Calculated properties

Within PBEsol, rhombohedral Li$_{2}$Br$_{3}$ in R$\bar{3}$c, #167 (under 2 GPa pressure) is found to have a volume of 20.9 Å³ per atom.

cubic PtMg in Pm$\bar{3}$m, #221 was studied in PET-OMat-S (machine-learned potential), where its energy relative to the P213 structure equals -119.7 meV/atom.

trigonal GaCu$_{2}$ScO$_{4}$ in P$\bar{3}$m1, #164 (-0.8% [0001] uniaxial strain) was studied in PBEsol, where its lowest optical phonon at the zone centre (negative if imaginary) equals 39.10 cm⁻¹, its mean electronic relative permittivity equals 6.044 and its long-wavelength refractive index (mean over directions) equals 2.458.

Within PBEsol, tetragonal Al$_{2}$Ir in P4/mmm, #123 (remark: without LO-TO splitting) is found to have a top optical phonon of 380 cm⁻¹.

Within PBEsol, orthorhombic ordered Sc$_{0.75}$Al$_{0.25}$N in Pmmm, #47 ((100) in-plane biaxial strain of +1.5%, no out-of-plane cell relaxation) (remark: without LO-TO splitting) is found to have a top optical phonon of 663 cm⁻¹.

Within MACE-MPA-0+D3(BJ) (machine-learned potential), tetragonal HfZr$_{2}$SiO$_{8}$ in I$\bar{4}$, #82 is found to have a lowest optical phonon at the zone centre (negative if imaginary) of 96.42 cm⁻¹.

Within PBEsol, trigonal AlGaInSb$_{3}$ in P3m1, #156 (remark: without LO-TO splitting) is found to have a top optical phonon of 311 cm⁻¹.

Within r²SCAN, BaSrPb2O6 in Pmma (Pmma order with 67% unlike pairs) is found to have a mean electron mass of 0.45 electron masses.

Within SevenNet-l3i5 (machine-learned potential), hexagonal La$_{2}$O$_{3}$ is found to have a shear modulus (Hill average) of 31.85 GPa, a Young's modulus (Hill average) of 87.24 GPa, an elastic constant C11 of 190.6 GPa, an elastic constant C12 of 115.9 GPa, an elastic constant C13 of 76.32 GPa and an elastic constant C33 of 127.4 GPa.

As measured, CdS (P63mc) has a shear modulus of 15 GPa (hexagonal, 293 K, polycrystal average from single-crystal data), a Young's modulus of 45 GPa, a C11 of 84.31 GPa (B4 (α-ZnS type), 300 K), a C12 of 53.34 GPa and a C13 of 51 GPa. wurtzite CdS in P63mc was studied in r²SCAN, where its shear modulus (Hill average) equals 16.87 GPa, its Young's modulus (Hill average) equals 46.29 GPa, its elastic constant C11 equals 84.33 GPa, its elastic constant C12 equals 51.90 GPa and its elastic constant C13 equals 44.65 GPa.

tetragonal K$_{3}$Cl$_{2}$Br in I4/mmm, #139 (+2% [110] uniaxial strain) was studied in PBEsol, where its volume equals 32.6 Å³ per atom.

Within vdW-DF-cx, W5Mo2C7 in Cm is found to have a density of states within about 0.4 eV of the Fermi level of 0.176 states/eV per atom.

Within PBE0, triclinic TaSbO$_{5}$ in P1, #1 (P1 atomic arrangement with 67% mixed pairs) (remark: doubtful: it includes the strain energy of another functional's geometry) is found to have an energy relative to the Pm order of -12.31 meV/atom.

Within PBEsol, trigonal ordered AlP$_{0.5}$As$_{0.5}$ in P3m1, #156 (remark: without LO-TO splitting) is found to have a top optical phonon of 456 cm⁻¹.

trigonal Ti$_{2}$W$_{2}$S$_{3}$Se$_{5}$ in P3m1, #156 was studied in PBE, where its density of states within about 0.4 eV of the Fermi level equals 0.285 states/eV per atom.

monoclinic ordered Ge$_{0.25}$Si$_{0.75}$O$_{2}$ in C2/m, #12 was studied in PBE+D3(BJ), where its volume equals 8.3 Å³ per atom.

trigonal Al$_{3}$Ga$_{5}$N$_{3}$As$_{5}$ in P3m1, #156 was studied in PET-OMAD-S (machine-learned potential), where its lowest optical phonon at the zone centre (negative if imaginary) equals 33.01 cm⁻¹.

Within MACE-MPA-0 (machine-learned potential), orthorhombic NiPtCo$_{2}$ in Cmmm, #65 is found to have a bulk modulus of 221 GPa.

orthorhombic Hg$_{3}$Cd$_{3}$Mg$_{2}$Se$_{8}$ in P222, #16 was studied in r²SCAN, where its lattice constant a equals 6.086 Å, its lattice constant b equals 6.124 Å, its lattice constant c equals 12.22 Å, its density equals 5.904 g/cm³ and its mean distance to the nearest neighbour equals 2.610 Å.

HfZrN2 in R3m was studied in PBE, where its density of states within about 0.2 eV of the Fermi level equals 0.336 states/eV per atom and its mean Fermi velocity equals 6.319 10⁵ m/s.

Within PBE+D3(BJ), hexagonal BiTe in P6$_{3}$/mmc, #194 is found to have a density of states within about 0.2 eV of the Fermi level of 0.819 states/eV per atom, a mean Fermi velocity of 4.732 10⁵ m/s and an energy relative to the P-3m1 structure of 374.8 meV/atom.

AlN ((10$\bar{1}$0) in-plane biaxial strain of +1%, no out-of-plane cell relaxation) was studied in PBE, where its mean distance to the nearest neighbour equals 1.911 Å, its shortest distance from Al to its first shell of neighbours equals 1.911 Å and its longest distance from Al to its first shell of neighbours equals 1.928 Å.

Within rev-vdW-DF2, rhombohedral SnSi$_{6}$C$_{5}$Ge$_{2}$ in R3m, #160 is found to have a volume of 14.3 Å³ per atom.

Within PET-OMAD-S+D3(BJ) (machine-learned potential), hexagonal GaInSSe in P$\bar{6}$m2, #187 is found to have a volume of 23.8 Å³ per atom.

hexagonal ordered In$_{0.5}$Ga$_{0.5}$S in P6$_{3}$mc, #186 (in the InGaSe$_{2}$ lattice) was studied in PBE+D3(BJ) (remark: without LO-TO splitting), where its top optical phonon equals 290 cm⁻¹.

orthorhombic Mo$_{2}$WSi$_{6}$ in C222, #21 (biaxial ε$_{∥}$ = +2%, (010) plane) was studied in PBE, where its theoretical band gap equals 0.00 eV.

Bi2Te3 in R-3m (+2.4% biaxial strain in the (0001) plane) was studied in PBE+D3(BJ), where its lowest optical phonon at the zone centre (negative if imaginary) equals 41.89 cm⁻¹.

Experiment gives Ga0.5In0.5Sb (alloy, F-43m) a band gap of 0.34 eV. CuPt-ordered InGaSb2 in R3m was studied in r²SCANh, where its theoretical band gap equals 0.30 eV.

Within PBE, cubic Ag$_{3}$Zn in Pm$\bar{3}$m, #221 is found to have a bulk modulus of 90 GPa.

A sheet of WSe2 (-0.5% biaxial strain in its plane) was studied in GFN1-xTB (tight binding), where its hole mass (harmonic mean over directions) equals 0.818 m_e, its energy relative to the unstrained cell equals 0.609 meV/atom and its mean in-plane stress, positive in tension equals -0.632 N/m.

cubic Ni$_{4}$N in P$\bar{4}$3m, #215 was studied in PBE, where its density equals 7.678 g/cm³, its mean distance to the nearest neighbour equals 1.752 Å, its lattice constant a equals 3.775 Å and its mean distance from the Ni site to its first shell of neighbours equals 1.752 Å.

Hf3Si5C8 in P-4 was studied in LDA, where its mean electron mass equals 0.47 electron masses.